First-principles data

FeCo5Al4 (P4/mmm) (at 5 GPa) was studied in MN15-L, where its magnetization M equals 0.51 μB/atom.
NaCs2NF6 (Fm-3m, No. 225) was studied in hybrid DFT (HSE06), where its formation energy per atom equals -1.42 eV atom⁻¹.
Measurements on unstrained Fe3Ge (Pm-3m) find an ordered moment of 2.2 μB (for Fe, by magnetisation measurements). Within SCAN+rVV10, L12 Fe3Ge (uniaxial [001] strain of -1%) is found to have a DOS near E_F (about ±0.2 eV) of 0.432 states/eV per atom, a Fermi velocity averaged over the Fermi surface of 4.938 10⁵ m/s, a spin polarization near the Fermi level of 11.81 %, a largest local magnetic moment (spin contribution) of 2.624 μ_B, a strain energy of 0.477 meV/atom and a uniaxial stress σ (positive in tension) of -1.865 GPa.
RuH3 (Pm-3m, No. 221) (with the lattice vectors of FeH3) was studied in DFT (r2SCAN) (remark: doubtful), where its θ_D from elastic constants equals 896.7 K.
Within SevenNet-l3i5 (machine-learned potential), YCaSe2 (P6_3/mmc, No. 194) is found to have a formation energy per atom of -1.83 eV atom⁻¹.
Within PBEsol+DMFT, NbZr2Si2 (P4/mbm, No. 127) (uniaxial [110] strain of -2.4%) is found to have a maximum long-time d-shell magnetic moment in the paramagnetic phase of 0.054 μ_B, a max. d-shell μ_inst of 1.743 μ_B and a mass enhancement m*/m of 1.053.
ordered ZrPtTe1.5Se2.5 (Pm, No. 6) was studied in rev-vdW-DF2, where its V/N equals 25.0 Å3/atom.
Within DFT (PBEsol), Co2PtNi (Amm2) (-1.5% biaxial strain in the (100) plane) is found to have a magnetization M of 1.17 μB/atom.
GaFeCr2N (P4/mmm, No. 123) (-1.2% isotropic strain within the (001) plane) was studied in MACE-MPA-0 (machine-learned potential), where its strain energy equals 3.045 meV/atom and its half-trace of the in-plane stress tensor (compression negative) equals -3.824 GPa.
Within PET-MAD-S 1.6 (machine-learned potential), Y2Sb (P4/nmm) is found to have a minimum optical phonon frequency ω_min at the Γ point (imaginary modes negative) of 74.45 1/cm.
Within DFT (PBEsol), SnFe4C2Se (P-6m2, No. 187) (with the lattice vectors of V4SnC2Se) is found to have a magnetization M of 0.59 μB/atom.
Within r²SCAN+rVV10, ZnCoS2 (P-4m2) is found to have a magnetization M of 0.00 μB/atom.
Within hybrid DFT (HSE06), AgCu7 (Fm-3m) is found to have a theoretical band-gap energy of 0.00 eV.
Co4RuZr (F-43m, No. 216) (+2% isotropic strain within the (001) plane) was studied in DFT (LDA), where its magnetization M equals 1.04 μB/atom.
Within hybrid DFT (HSE06), VTi3C3N (R3m, No. 160) is found to have a theoretical band-gap energy of 0.00 eV.
In the lab, GaCuS2 (phase not stated) shows a hole mass of 0.69 m_e (average). Within DFT (r2SCAN), GaCuS2 (R-3m) is found to have an orientationally averaged effective hole mass (harmonic average) of 0.634 m_0.
C3F5AuClN (P2_1/m, No. 11) was studied in rVV10 (remark: doubtful), where its orientationally averaged effective hole mass (harmonic average) equals 2.041 m_0.
Ga3Cd (Cmmm, No. 65) (uniaxial [010] strain of +2%, laterally clamped) was studied in DFT (r2SCAN) (remark: doubtful), where its Fermi velocity averaged over the Fermi surface equals 12.22 10⁵ m/s and its strain energy equals 1.785 meV/atom.
Experiment gives unstrained Cd2BaP2 (P-3m1) a band gap of 1.46 eV (powder, photoluminescence). Within HSE06@PBE, Cd2BaP2 (P-3m1, No. 164) (+3% (11-20) biaxial strain, out-of-plane dimension fixed) is found to have a theoretical band-gap energy of 1.08 eV.
ordered HgSe0.5Te0.5 (I-42m, No. 121) was studied in DFT (r2SCAN), where its lattice constant a equals 6.397 Å, its lattice constant c equals 25.41 Å, its ρ_calc equals 7.764 g/cm3 and its mean nearest-neighbour (NN) spacing equals 2.720 Å.
Within DFT (r2SCAN), SbBPAs (R3m, No. 160) is found to have a ρ_calc of 5.227 g/cm3, a mean nearest-neighbour (NN) spacing of 2.138 Å, a lattice constant a of 3.181 Å, a lattice constant c of 25.94 Å and an average distance from the Sb site to its 4 nearest neighbors of 3.034 Å.
Ga3Fe4Si (Im-3m, No. 229) was studied in MS2, where its DOS near E_F (about ±0.2 eV) equals 1.044 states/eV per atom, its spin polarization near the Fermi level equals -16.45 % and its largest local magnetic moment (spin contribution) equals 1.417 μ_B.
ordered CdS0.25Se0.75 (Pmm2, No. 25) (with the lattice vectors of Hg4SSe3) was studied in TASK, where its orientationally averaged effective hole mass (harmonic average) equals 0.409 m_0.
Within GFN1-xTB (tight binding), Ti8Si2C3N (Cm) (+4.5% shear strain between [001] and [010]) is found to have a strain energy of 6.774 meV/atom and a shear stress component of 3.957 GPa.